Simulation summary

Calculations on Nb2Ni (space group P4/nmm) with SevenNet-l3i5 (machine-learned potential) (remark: without LO-TO splitting) yield a highest phonon wavenumber at q = 0 (without LO–TO splitting) of 244 cm-1.

With SevenNet-l3i5 (machine-learned potential), we obtain for tetragonal Au$_{4}$Nb (space group I4/mmm) (remark: without LO-TO splitting) a highest phonon wavenumber at q = 0 (without LO–TO splitting) of 204 cm-1.

With DFT-LDA, we obtain for urea (CH4N2O) (space group P-421m) (remark: without LO-TO splitting) a highest phonon wavenumber at q = 0 (without LO–TO splitting) of 3355 cm-1. Experimentally, CH4N2O (P-421m) has a highest zone-centre phonon of 3453 cm⁻¹ (film, FTIR transmission).

Calculations on rhombohedral Al$_{2}$Cu$_{4}$Ni (space group R$\bar{3}$m) with EAM (force field) (remark: doubtful: it relaxed to a cell whose proportions differ from the given one's by over 8%; without LO-TO splitting) yield a highest phonon wavenumber at q = 0 (without LO–TO splitting) of 280 cm-1.

With EAM (force field), we obtain for monoclinic Cu$_{7}$Co$_{3}$ (space group C2/m) (remark: without LO-TO splitting) a highest phonon wavenumber at q = 0 (without LO–TO splitting) of 292 cm-1.

Calculations on Cd2NiC10N4O8H14Cl4 (space group P-1) with DFT (PBEsol) (remark: without LO-TO splitting) yield a highest phonon wavenumber at q = 0 (without LO–TO splitting) of 3299 cm-1.

With PET-MAD-S 1.6+D3(BJ) (machine-learned potential), we obtain for triclinic C$_{9}$H$_{6}$FeO$_{8}$ (space group P$\bar{1}$) (1 GPa) (remark: without LO-TO splitting) a highest phonon wavenumber at q = 0 (without LO–TO splitting) of 3183 cm-1.

With SevenNet-0 (machine-learned potential), we obtain for rhombohedral SnMgCl$_{6}$ (space group R$\bar{3}$) (remark: without LO-TO splitting) a highest phonon wavenumber at q = 0 (without LO–TO splitting) of 297 cm-1.

With MACE-MPA-0 (machine-learned potential), we obtain for monoclinic NbAlLu$_{2}$O$_{7}$ (space group Cm) (remark: without LO-TO splitting) a highest phonon wavenumber at q = 0 (without LO–TO splitting) of 889 cm-1.

Calculations on TiPt2Al (space group Fm-3m) with PET-OMAD-S (machine-learned potential) (remark: without LO-TO splitting) yield a highest phonon wavenumber at q = 0 (without LO–TO splitting) of 271 cm-1.

With PET-OMat-S (machine-learned potential), we obtain for tetragonal Pt$_{5}$Cr$_{3}$ (space group P4/mmm) (remark: doubtful: it relaxed to a cell whose proportions differ from the given one's by over 8%; without LO-TO splitting) a highest phonon wavenumber at q = 0 (without LO–TO splitting) of 277 cm-1.

Calculations on RaMnTeO6 (space group P312) with DFT (PBEsol) (remark: without LO-TO splitting) yield a highest phonon wavenumber at q = 0 (without LO–TO splitting) of 667 cm-1.

With MACE-MPA-0 (machine-learned potential), we obtain for cubic Pd$_{7}$Rh (space group Fm$\bar{3}$m) (remark: without LO-TO splitting) a highest phonon wavenumber at q = 0 (without LO–TO splitting) of 210 cm-1.

With PET-MAD-S 1.6 (machine-learned potential), we obtain for cubic PbAlNb$_{6}$ (space group Pm$\bar{3}$) (remark: without LO-TO splitting) a highest phonon wavenumber at q = 0 (without LO–TO splitting) of 280 cm-1.

Calculations on hexagonal AlHf$_{5}$ (space group P$\bar{6}$2m) with DFT (PBEsol) (remark: without LO-TO splitting) yield a highest phonon wavenumber at q = 0 (without LO–TO splitting) of 263 cm-1.

Calculations on Ag2UF6 (space group P-62m) with DFT (PBEsol) (remark: without LO-TO splitting) yield a highest phonon wavenumber at q = 0 (without LO–TO splitting) of 451 cm-1.

Calculations on tetragonal V$_{5}$W$_{4}$Nb (space group P4/mmm) with DFT (PBEsol) (remark: without LO-TO splitting) yield a highest phonon wavenumber at q = 0 (without LO–TO splitting) of 321 cm-1.

Calculations on tetragonal AuPt$_{4}$CrP (space group P4/mmm) with r2SCAN meta-GGA (remark: without LO-TO splitting) yield a highest phonon wavenumber at q = 0 (without LO–TO splitting) of 337 cm-1.

Calculations on tetragonal ordered Sr$_{0.5}$Ca$_{0.5}$ZrO$_{3}$ (space group P4/mmm) with SevenNet-0 (machine-learned potential) (remark: without LO-TO splitting) yield a highest phonon wavenumber at q = 0 (without LO–TO splitting) of 832 cm-1.

With r2SCAN meta-GGA, we obtain for tetragonal MgRb$_{2}$F$_{2}$I$_{2}$ (space group I4/mmm) (remark: without LO-TO splitting) a highest phonon wavenumber at q = 0 (without LO–TO splitting) of 315 cm-1.

Calculations on tetragonal NiPb$_{2}$O$_{3}$F (space group P4/nmm) with DFT (PBEsol) (remark: doubtful; without LO-TO splitting) yield a highest phonon wavenumber at q = 0 (without LO–TO splitting) of 541 cm-1.

Calculations on cubic Cu$_{7}$Nb (space group Fm$\bar{3}$m) with HISS (remark: doubtful; without LO-TO splitting) yield a highest phonon wavenumber at q = 0 (without LO–TO splitting) of 257 cm-1.

With r2SCAN+D3(BJ), we obtain for monoclinic C$_{10}$H$_{2}$I$_{2}$O$_{2}$S$_{2}$ (space group P2$_{1}$/c) (6 GPa) (remark: without LO-TO splitting) a highest phonon wavenumber at q = 0 (without LO–TO splitting) of 3237 cm-1.

With MACE-MPA-0 (machine-learned potential), we obtain for orthorhombic Ir$_{3}$Ag$_{3}$Co$_{2}$ (space group Amm2) (remark: without LO-TO splitting) a highest phonon wavenumber at q = 0 (without LO–TO splitting) of 201 cm-1.